Compound; Symmetry; System; Functional; Remark; Result; experiment
Hf2ZrTiO8; I-4, No. 82; -; MACE-MPA-0 (machine-learned potential); doubtful: the cell and its end members may not have kept one structure; energy of mixing from HfZrO4 and HfTiO4 in the I41/a structure -3.871 meV/atom; -
10H-PbI2; -; 2D sheet, 3L; r2SCAN+D3(BJ); -; "mean distance to the nearest neighbour 3.243 Å; height between the outermost atoms 17.86 Å; mean spacing of the layers 7.054 Å"; -
stishovite (SiO2); -; (001) slab, film 6.7 angstroms in thickness; SevenNet-l3i5+D3(BJ) (machine-learned potential); -; surface energy 2.99 J/m²; SiO2 (amorphous): mean surface energy 0.259 J/m² (296 K, surface in air, HF solution calorimetry)
EuMnO2; R-3m, No. 166; -; PET-OMat-S (machine-learned potential); not the ground state; bulk modulus 110 GPa; -
SnF4; I4/mmm, No. 139; Sn-site Al (AlSn), 1-in-5 replacement; r2SCAN+D3(BJ); -; "net spin moment of the cell 1 μB; largest spin moment on one atom 0.258 μB"; -
AgCu2Sn; Pmmn; -; PET-MAD-S 1.6 (machine-learned potential); -; volume 15.7 Å³ per atom; -
ordered In0.5Ga0.5Se; R3m, No. 160; -; PBE+D3(BJ); -; "lattice constant a 3.896 Å; lattice constant c 24.38 Å; density 5.322 g/cm³; mean distance to the nearest neighbour 2.571 Å; mean spacing of the layers 8.128 Å"; -
RuNiAl2; P4/mmm, No. 123; -; SevenNet-0 (machine-learned potential); -; bulk modulus 220 GPa; -
Ru2CoPt4Ge2Si2; P3m1; -; PBEsol; -; volume 14.9 Å³ per atom; -
orthorhombic BaH2; -; -; PBEsol; -; volume 17.5 Å³ per atom; volume 18.54 Å³/atom (diffraction)
MgZnSiS4; Imma, No. 74; -; PBEsol; -; energy of formation -0.78 eV per atom; -
CuPt-ordered Al0.5Ga0.5As(11-20) slab; R3m, No. 160; film 6.1 angstroms in thickness; HSE06@PBE; -; electron affinity 4.63 eV; -